Simulation summary

We ran GGA-PBEsol on Mg2Sn (P63/mmc, no. 194) (in the unit cell of Ti2Sn) (remark: doubtful) and found that its near-Fermi-level density of states (DOS, window half-width ≈ 0.2 eV) is 0.240 states/eV per atom and its unscreened plasma energy in the basal plane is 5.690 eV.
When ordered SnSe0.5Te1.5 (P3m1, no. 156) is calculated with rev-vdW-DF2, the near-Fermi-level density of states (DOS, window half-width ≈ 0.2 eV) is 0.564 states/eV per atom.
When Cu2RhPt (P3m1) is calculated with GGA-PBE, the near-Fermi-level density of states (DOS, window half-width ≈ 0.2 eV) is 0.989 states/eV per atom, the spin polarisation in the vicinity of the Fermi level is -10.41 % and the largest local spin magnetic moment μ_spin is 0.346 μ_B.
When MoNbSe4 (P-6m2, no. 187) (external pressure of 2 GPa) is calculated with PBE+D3(BJ), the near-Fermi-level density of states (DOS, window half-width ≈ 0.2 eV) is 0.455 states/eV per atom.
We ran PBE+D3(BJ) on TiSSe (R3m, no. 160) (remark: doubtful) and found that its near-Fermi-level density of states (DOS, window half-width ≈ 0.2 eV) is 0.256 states/eV per atom.
We ran GGA-PBE on B2 FeCo (Pm-3m, no. 221) (remark: doubtful) and found that its near-Fermi-level density of states (DOS, window half-width ≈ 0.2 eV) is 0.719 states/eV per atom and its average electron speed at the Fermi level is 3.431 10⁵ m/s.
When Ti2PN (P4/mmm, no. 123) (external pressure of 3 GPa) is calculated with GGA-PBE, the near-Fermi-level density of states (DOS, window half-width ≈ 0.2 eV) is 0.567 states/eV per atom and the average electron speed at the Fermi level is 5.216 10⁵ m/s.
We ran GGA-PBEsol on Nb2CS MAX phase (P63/mmc, no. 194) (remark: doubtful) and found that its near-Fermi-level density of states (DOS, window half-width ≈ 0.2 eV) is 0.417 states/eV per atom.
We ran GGA-PBEsol on MgLu (Pm-3m) (on the lattice of MgLa) and found that its near-Fermi-level density of states (DOS, window half-width ≈ 0.2 eV) is 1.133 states/eV per atom, its average electron speed at the Fermi level is 4.081 10⁵ m/s, its intraband plasma frequency ωp (isotropic average) is 4.587 eV and its direction-averaged resistivity scaling figure of merit (ρ0λ) is 12.49 10⁻¹⁶ Ω m².
We ran RPBE on AgInSe2 (P4/nmm, no. 129) (under biaxial strain of -1.5% in the (001) plane) and found that its near-Fermi-level density of states (DOS, window half-width ≈ 0.2 eV) is 0.262 states/eV per atom.
When Mn2PCl (R-3m, no. 166) is calculated with r²SCAN (remark: not the ground state), the near-Fermi-level density of states (DOS, window half-width ≈ 0.2 eV) is 0.573 states/eV per atom, the average electron speed at the Fermi level is 3.230 10⁵ m/s, the spin polarisation in the vicinity of the Fermi level is 30.63 % and the largest local spin magnetic moment μ_spin is 3.258 μ_B.
We ran revPBE on ReMn2Sn (Fm-3m, no. 225) (remark: doubtful) and found that its near-Fermi-level density of states (DOS, window half-width ≈ 0.2 eV) is 0.833 states/eV per atom and its average electron speed at the Fermi level is 2.403 10⁵ m/s.
When FeCoGa2 (Pmc21, no. 26) is calculated with GGA-PBE, the near-Fermi-level density of states (DOS, window half-width ≈ 0.2 eV) is 0.820 states/eV per atom, the spin polarisation in the vicinity of the Fermi level is -50.06 % and the largest local spin magnetic moment μ_spin is 2.086 μ_B.
We ran GGA-PBEsol on B2 YAu and found that its near-Fermi-level density of states (DOS, window half-width ≈ 0.2 eV) is 0.605 states/eV per atom, its average electron speed at the Fermi level is 6.042 10⁵ m/s, its G_VRH is 35.52 GPa, its aggregate Young's modulus Y (VRH) is 94.83 GPa, its elastic modulus C11 is 138.8 GPa and its elastic modulus C12 is 74.02 GPa.
We ran GGA-PBEsol on Ba2CuTeO6 (I4/m, no. 87) (in the unit cell of Sr2CuTeO6) and found that its near-Fermi-level density of states (DOS, window half-width ≈ 0.2 eV) is 0.133 states/eV per atom, its spin polarisation in the vicinity of the Fermi level is -19.88 %, its G_VRH is 53.73 GPa, its aggregate Young's modulus Y (VRH) is 143.0 GPa, its elastic modulus C11 is 342.8 GPa and its elastic modulus C12 is 127.3 GPa.
We ran r²SCAN on ZrTi2N3 (Immm, no. 71) (+1% biaxial (001) strain at constant perpendicular cell length) and found that its near-Fermi-level density of states (DOS, window half-width ≈ 0.2 eV) is 0.424 states/eV per atom, its strain energy Es is 4.144 meV/atom and its average in-plane stress (σxx + σyy)/2 (tensile > 0) is 6.448 GPa.
When TiNbAlC (P-6m2, no. 187) (under biaxial strain of +1% in the (0001) plane) is calculated with optB88-vdW, the near-Fermi-level density of states (DOS, window half-width ≈ 0.2 eV) is 0.364 states/eV per atom, the strain energy Es is 2.840 meV/atom and the average in-plane stress (σxx + σyy)/2 (tensile > 0) is 3.130 GPa.
When ordered NiGe0.25Si0.75 (Pm, no. 6) (uniaxial strain ε = +1.5% along [100]) is calculated with DFT-LDA, the near-Fermi-level density of states (DOS, window half-width ≈ 0.2 eV) is 0.272 states/eV per atom, the strain energy Es is 1.472 meV/atom and the uniaxial stress σ (positive in tension) is 2.890 GPa.
We ran LDA (VWN) on bunsenite (NiO) (under biaxial strain of -1.5% in the (001) plane) (remark: not the ground state) and found that its near-Fermi-level density of states (DOS, window half-width ≈ 0.2 eV) is 0.947 states/eV per atom, its average electron speed at the Fermi level is 4.104 10⁵ m/s and its largest local spin magnetic moment μ_spin is 0.000 μ_B. When unstrained NiO (Fm-3m) is measured, the ordered moment is 2.2 μB (for Ni, 300 K, magnetic X-ray scattering).
We ran WC on MnFe3Pt4 (I4/mmm, no. 139) (in the unit cell of MnFe3Ni4) and found that its near-Fermi-level density of states (DOS, window half-width ≈ 0.2 eV) is 0.882 states/eV per atom, its spin polarisation in the vicinity of the Fermi level is 25.29 % and its largest local spin magnetic moment μ_spin is 2.600 μ_B.
We ran GGA-PBE on hcp Pd (P63/mmc, no. 194) and found that its near-Fermi-level density of states (DOS, window half-width ≈ 0.2 eV) is 2.459 states/eV per atom, its average electron speed at the Fermi level is 2.321 10⁵ m/s, its G_VRH is 37.14 GPa, its aggregate Young's modulus Y (VRH) is 103.6 GPa, its elastic modulus C11 is 224.8 GPa and its elastic modulus C12 is 158.2 GPa. In the lab, Pd (Fm-3m) shows a Young's modulus of 112 GPa. In the lab, Pd (fcc, Fm-3m) shows a shear modulus of 48 GPa (293 K).
We ran GGA-PBEsol on VFeC (P3m1, no. 156) (external pressure of 4 GPa) and found that its near-Fermi-level density of states (DOS, window half-width ≈ 0.2 eV) is 1.027 states/eV per atom, its average electron speed at the Fermi level is 2.251 10⁵ m/s, its spin polarisation in the vicinity of the Fermi level is -1.76 % and its largest local spin magnetic moment μ_spin is 0.679 μ_B.
We ran DFT-LDA on Ag5CuBi2 (Pm) and found that its near-Fermi-level density of states (DOS, window half-width ≈ 0.2 eV) is 0.328 states/eV per atom.
We ran GGA-PBEsol on AuCuSn8 (C222, no. 21) (uniaxial strain ε = -1% along [100]) and found that its near-Fermi-level density of states (DOS, window half-width ≈ 0.2 eV) is 0.448 states/eV per atom, its strain energy Es is 0.569 meV/atom and its uniaxial stress σ (positive in tension) is -0.541 GPa.